Calculated properties

compound & symmetry & case & method & remark & result & measured \\
\hline
titanium dioxide & P3$_1$21, #152 & -1.5% uniaxial strain along [0001] & GFN1-xTB (tight binding) & - & volume 17.0 Å³ per atom & unstrained TiO2 (P42/mnm): volume = 10.40 Å³/atom (diffraction) \\
lithium scandate & Pnma, #62 & - & GGA-PBEsol & without LO-TO splitting & highest zone-center phonon 683 cm⁻¹ & - \\
NiAs-type chromium antimonide & P6$_3$/mmc, #194 & spins ferromagnetic & GGA-PBEsol & - & density of states within about 0.4 eV of the Fermi level 0.600 states/eV per atom; spin polarisation near the Fermi level 27.31 %; largest spin moment on one atom 2.631 μB & CrSb (B8_1 (NiAs type), P63/mmc): ordered moment = 2.7 μB (for Cr, given as 2S, below Neel point, neutron diffraction) \\
zirconium diselenide & P-3m1, #164 & -2% uniaxial strain along [1-100] & DFT-LDA & - & lowest optical phonon at the zone centre (negative if imaginary) 109.8 cm⁻¹ & - \\
VPbPCl & - & 2D sheet, on the lattice of TaPbPCl & RPBE & doubtful & density of states within about 0.2 eV of the Fermi level 0.396 states/eV per atom & - \\
VPtSe4 & P2/m & - & DFT-LDA & - & density of states within about 0.2 eV of the Fermi level 0.535 states/eV per atom; spin polarisation near the Fermi level 59.52 %; largest spin moment on one atom 1.172 μB & - \\
cubic perovskite magnesium zirconate & - & - & TPSS & doubtful & hole mass (harmonic mean over directions) 1.573 m_e & - \\
Pt3Li3Sn2 & Pmm2 & - & GGA-PBE & - & formation energy -0.51 eV per atom & - \\
HgTiO3 & Imma & - & GGA-PBEsol & doubtful & hole mass (harmonic mean over directions) 2.052 m_e & - \\
C$_3$Si$_3$N$_8$ & Pm, #6 & - & HSE06@PBE & - & calculated band gap 3.75 eV & - \\
Rb2AgInCl6 double perovskite & Fm-3m & -1.5% biaxial strain in the (001) plane, other dimensions held & HSE06@PBE & - & calculated smallest direct gap 2.254 eV & - \\
BaReO$_3$ & P6$_3$mc, #186 & +1% biaxial strain in the (0001) plane & PET-OMAD-S (machine-learned potential) & - & volume 15.3 Å³ per atom & - \\